Cr3InMg2S8 in R-3m | r²SCAN | mean atomic volume 19.7 Å^3/atom
GaPt3Sr2Si4 in P-4m2 | r²SCAN | mean atomic volume 18.5 Å^3/atom
potassium hexafluoroplatinate(IV) (K2PtF6) in P-3m1 | r²SCAN shifted to the HSE06 gap | ordinary refractive index at 589 nm 1.61 | nc(589 nm) 1.57; vs experiment: refractive index 1.528 (powder, at 589 nm, in the basal plane, grain immersion in white light), refractive index 1.5 (powder, at 589 nm, along c, grain immersion in white light)
HfTlCsCl6 in P-31c | r²SCAN+rVV10 | Cl 3p PDOS per atom integrated over occupied states 5.5 | occupied Cl 3p band centre relative to the VBM -1.52 eV
Mg2IrPt9 in P4/mmm | r²SCAN | m(Ir) 0.82 Bohr magnetons
HgSr2AsP in Cmc21 | r²SCAN+rVV10 | mh* along a 0.18 m_e | hole effective mass along b 0.88 m_e | c-axis hole effective mass 1.3 m_e
NaFr3Br4 in Cmmm | HSE06 | theoretical Eg^dir 4.66 eV | theoretical electronic band gap Eg with SOC included 4.29 eV | theoretical direct band gap with SOC 4.45 eV
Ti3Si in P63/mmc | r²SCAN | zz component of the Ti electric-field-gradient tensor in its principal axis system -4.03 ×10²¹ V/m² | (Vxx − Vyy)/Vzz at the Ti site 0.41 | absolute value of the nuclear quadrupole coupling constant of titanium 24.1 MHz | highest Ti NQR frequency 5.08 MHz | zz component of the Si electric-field-gradient tensor in its principal axis system -1.59 ×10²¹ V/m² | (Vxx − Vyy)/Vzz at the Si site 0.00